First-principles data

Calculations on La$_{13}$Sm$_3$Mg$_4$Cu$_4$ (R3m) with the Hubbard-I limit (on PBEsol, with multiplets scaled to measurement) yield a Hubbard-I lanthanide valency of 3.
Calculations on moncheite (PtTe$_2$) with r2SCAN+rVV10 yield an exfoliation energy of 26.3 meV Å⁻².